DFT results

- SnSi3 (space group P-4m2): PBE0@PBE calculated E_gap 1.26 eV
- SSeSn, 2D sheet, on the lattice of PtSSe: hybrid DFT (HSE06) (remark: doubtful) ionization potential 6.45 eV
- HfN₃Nb₂ (space group P-3m1): DFT (PBEsol) density 10.45 g/cm³, mean nearest-neighbor separation 2.203 Å, lattice constant a 3.121 Å, c 7.654 Å, mean distance between the niobium site and the 6 closest atoms 2.206 Å
- ScSbSe2Te, sheet, +1% biaxial strain in its plane: MACE-MPA-0 (machine-learned potential) (remark: without LO-TO splitting) highest phonon wavenumber at q = 0 (without LO–TO splitting) 263 1/cm
- CuNi₂Pt (space group P-6m2): WC magnetization M 0.33 μB/atom
- cubic perovskite yttrium orthoaluminate: DFT (PBE) E_form -3.18 eV/atom; vs measured: YAlO3 (perovskite, Pnma): formation enthalpy = -1813.4 kJ/mol (298 K)
- NbRb₃S₄ (space group I-42m): HSE06@PBE calculated min. direct gap 3.673 eV
- CaO₆SrVZr (space group Pmmm): DFT (PBEsol) magnetization M 0.10 μB/atom
- sodium bismuth titanate (NaBiTi₂O₆) (space group R3), +1.6% uniaxial strain along [0001]: PET-MAD-S 1.6 (machine-learned potential) E_strained − E_unstrained 1.430 meV per atom, uniaxial stress σ (positive in tension) 2.403 GPa
- Fe₃Ga₂Mn₃ (space group Amm2), -3% biaxial strain in the (010) plane: DFT (PBEsol) magnetization M 1.43 μB/atom
- Mo₂Si₆W (space group C222), +2% uniaxial strain along [100]: DFT (PBEsol) (remark: without LO-TO splitting) highest phonon wavenumber at q = 0 (without LO–TO splitting) 424 1/cm
- O₈SiSn₃ (space group Immm): DFT (PBE) cell volume per atom 11.6 A^3/atom
- LaInPb (space group I41md): DFT (PBE) lattice constant a 4.551 Å, c 18.89 Å, density 7.824 g/cm³, mean nearest-neighbor separation 3.090 Å
- BiNbO₆Pb₂ (space group Amm2), +2% uniaxial strain along [001]: DFT (PBE) cell volume per atom 18.4 A^3/atom
- TiSO5 (space group Pnma): SevenNet-0 (machine-learned potential) cell volume per atom 14.2 A^3/atom; vs measured: volume = 12.95 Å³/atom (298 K, diffraction)
- GeSiO4 (space group C2221), -1% biaxial strain in the (010) plane: DFT-LDA calculated E_gap 4.24 eV
- MoReTe₈W₂ (space group Pm), at 2 GPa: PBE+D3(BJ) N(E) within ~0.4 eV of E_F 0.404 states/eV per atom
- CuPt-ordered AsGa₂Sb, on the lattice of Al2AsSb: PBE+D3 lowest zone-centre optic mode frequency (negative when imaginary) 39.33 1/cm
- Al₃GaN₄ (space group Pm): DFT (PBE) calculated E_gap 3.55 eV; vs measured: Al3GaN4 (alloy, P63mc): band gap = 5.2 eV (film, doped, 295 K, photoluminescence)
- KTaO3 (space group Pm-3m), -3% uniaxial strain along [111]: GW (G0W0 from PBE) calculated E_gap 3.24 eV; vs measured: unstrained KTaO3 (perovskite, Pm-3m): band gap = 3.5 eV (approximate)
- CGe₂PbSi₂ (space group P3m1): r2SCAN+rVV10 cell volume per atom 18.7 A^3/atom
- CrH₂Sc (space group Pmmm), +1% uniaxial strain along [001]: MACE-MPA-0 (machine-learned potential) (remark: without LO-TO splitting) highest phonon wavenumber at q = 0 (without LO–TO splitting) 1347 1/cm
- molybdenum trioxide (MoO₃), 2D sheet, -0.5% uniaxial strain in its plane, at right angles to a shortest lattice vector: DFT (PBE) ionization potential 8.45 eV
- Bi₂SeTe₂, 2D sheet, +1% biaxial strain in its plane: HSE06@PBE calculated E_gap 1.29 eV